{"compound": "DyNiSb", "space_group": "F-43m", "method": "LDA+U", "mean density of states in a window of roughly ±0.2 eV centred on EF [states/eV per atom]": 2.451, "average Fermi velocity [10⁵ m/s]": 0.310, "spin polarization near the Fermi level [%]": -97.43, "largest atomic spin magnetic moment [μB]": 4.904}
{"compound": "Co3Pd", "space_group": "Imm2", "system": "(100)-oriented surface, film thickness 5.1 Å", "method": "PBE", "calculated band gap [eV]": 0.0}
{"compound": "HfSnO4", "space_group": "Cmmm", "system": "neutral O vacancy (next to 1 Hf and 2 Sn), 24-atom cell", "method": "PBE", "mean outward NN displacement Δr around the defect [Å]": -0.047, "maximum change in position of a host atom [Å]": 0.150}
{"compound": "TaW2C3", "space_group": "P-6m2", "system": "neutral W vacancy, 24-atom cell", "method": "r2SCAN", "mean outward NN displacement Δr around the defect [Å]": 0.114, "maximum change in position of a host atom [Å]": 0.127}
{"compound": "AlCr4CuTe8", "space_group": "I-4m2", "system": "Cl_Te (next to 1 Al and 3 Cr), 1/16 substitution", "method": "r2SCAN", "remark": "doubtful: the moment doesn't fit the electron count, so bands are partly filled on this k-mesh", "total magnetic moment per cell [μB]": 24.89, "largest atomic spin magnetic moment [μB]": 3.383}
{"compound": "Al2As5Ga2In", "space_group": "R3m", "system": "(11-20)-oriented surface, film thickness 4.1 Å", "method": "LDA", "calculated band gap [eV]": 1.7}
{"compound": "CdPb3Te4", "space_group": "C2/m", "system": "(100)-oriented surface, film thickness 21.9 Å", "method": "PET-OMat-S (machine-learned potential)", "surface energy [J/m^2]": 0.3}
{"compound": "alpha-SiZr", "method": "PBE", "mean density of states in a window of roughly ±0.2 eV centred on EF [states/eV per atom]": 0.257}
{"compound": "chalcopyrite GaLiTe2", "space_group": "I-42d", "method": "r2SCAN", "lattice constant a [Å]": 6.376, "c-axis lattice parameter [Å]": 11.82, "measured": "a = 6.338, c = 11.701 Å (chalcopyrite, 300 K, powder XRD)"}
{"compound": "Ta2MoCo", "space_group": "Fm-3m", "method": "EAM (force field)", "shear modulus (VRH average) [GPa]": 50.15, "Young's modulus E in the Hill approximation [GPa]": 137.2, "C11 [GPa]": 202.7, "C12 [GPa]": 158.4, "C44 [GPa]": 85.79}
{"compound": "Cd3Cl8Zn", "space_group": "C2/m", "system": "freestanding sheet, 1 layer thick", "method": "PBE+D3(BJ)", "enthalpy of formation [eV/atom]": -1.1}
{"compound": "MoSTe", "space_group": "Cm", "system": "neutral Vac_S (site 3 of 3), supercell size: 27 atoms, reference: pure elements", "method": "LDA", "remark": "doubtful: it includes the strain energy of another functional's geometry", "formation enthalpy [eV]": 3.9}
{"compound": "O6Sn2TiZr", "space_group": "P4mm", "method": "PBEsol", "hole conductivity effective mass (directional harmonic mean) [m₀]": 0.476, "highest Γ-point phonon frequency of the simulation cell [cm-1]": 770.1}
{"compound": "Mg3O4Zn", "space_group": "R-3m", "system": "(11-20)-oriented surface, film thickness 4.5 Å", "method": "HSEsol", "ionization energy [eV]": 5.2}
{"compound": "As4GaIn3", "space_group": "R3m", "system": "(11-20)-oriented surface, film thickness 6.5 Å", "method": "HSE06+D3(BJ)-ATM", "calculated Eg^dir [eV]": 1.341, "measured": "bulk As4GaIn3 (alloy, F-43m): band gap 0.57 eV (13 K, photoluminescence)"}
{"compound": "MoNi", "space_group": "P4/nmm", "system": "(001)-oriented surface, film thickness 10.9 Å", "method": "PBE", "mean NN distance [Å]": 2.511, "height difference between the highest and lowest nuclei in the film [Å]": 9.211, "shortest nearest-neighbor distance [Å]": 2.448}